antiperovskite Sc<sub>3</sub>InB in Pm-3m, no. 221; r2SCAN; volume per atom 20.5 A^3/atom; vs experiment: volume = 18.96 Å³/atom (diffraction)
Ba<sub>2</sub>Au<sub>4</sub>GaSn<sub>3</sub> intermetallic in P-4m2, no. 115; r2SCAN; volume per atom 25.6 A^3/atom
C1 Er2 Fe2 Si2 in C2/m, no. 12; r2SCAN; volume per atom 15.2 A^3/atom
lanthanum yttrium arsenide (LaYAs<sub>2</sub>) in P4/mmm, no. 123; r²SCAN+rVV10; volume per atom 27.1 A^3/atom
Ba<sub>2</sub>PdAu<sub>4</sub>Ga<sub>3</sub> intermetallic in P-4m2, no. 115; r2SCAN; volume per atom 22.8 A^3/atom
lanthanum hafnium oxide (La<sub>6</sub>HfO<sub>12</sub>) in R-3, no. 148; r2SCAN; volume per atom 16.3 A^3/atom
La5Ni6Al11 in Cmmm; r2SCAN; volume per atom 18.6 A^3/atom
lead manganese plutonium oxide (PbMnPuO<sub>6</sub>) in P-31c, no. 163; r2SCAN; volume per atom 14.3 A^3/atom
double perovskite Sr<sub>2</sub>YReO<sub>6</sub>; r2SCAN; volume per atom 13.8 A^3/atom
La<sub>2</sub>NiRu intermetallic in Amm2, no. 38; r2SCAN; volume per atom 23.1 A^3/atom
Br6 I2 Se1 in C2/c, no. 15; r²SCAN+rVV10; volume per atom 35.8 A^3/atom
LaMgSn<sub>2</sub> intermetallic in I-42m, no. 121; r2SCAN; volume per atom 27.5 A^3/atom
Fr4 Np3 O17 Si4 in C2/m, no. 12; r²SCAN+U; volume per atom 18.0 A^3/atom
NaSrAcCl6 in P42nm; r²SCAN+rVV10; volume per atom 32.0 A^3/atom
F1 O4 S1 Tl3 in P-43m, no. 215; r2SCAN; volume per atom 19.3 A^3/atom
O6 Pb1 Ra1 Ti1 Zr1 in P4mm, no. 99; r2SCAN; volume per atom 14.3 A^3/atom
Cs2Yb2SbP in P4mm; r²SCAN+rVV10; volume per atom 37.3 A^3/atom
CrRh4AuGa2 in P4/mmm; r2SCAN; volume per atom 14.1 A^3/atom
francium niobium telluride (FrNbTe<sub>3</sub>) in P6<sub>3</sub>mc, no. 186; r²SCAN+rVV10; volume per atom 36.6 A^3/atom
InTa2Te4 in Imm2; r²SCAN+rVV10; volume per atom 29.4 A^3/atom
YUS4 in C2/m; r²SCAN+rVV10; volume per atom 26.4 A^3/atom
Na$_2$K$_3$RbCl$_6$ in C2/m; r²SCAN+rVV10; volume per atom 28.3 A^3/atom
Mg<sub>3</sub>Ga<sub>2</sub>Sn<sub>2</sub> intermetallic in C2/m, no. 12; r2SCAN; volume per atom 23.2 A^3/atom
Ti<sub>4</sub>Co<sub>3</sub>Zn intermetallic in Pmmm, no. 47; r2SCAN; volume per atom 13.8 A^3/atom